crystal	symmetry	case	method	net magnetic moment μ [Bohr magnetons per atom]	lab value
UCuP2	I4/mmm, tetragonal	(001)-plane biaxial strain: +4.5%	v2-sregTM	0.4	UCuP2 (I4/mmm): net moment 0.245 μB/atom (by magnetic measurements, on a single crystal)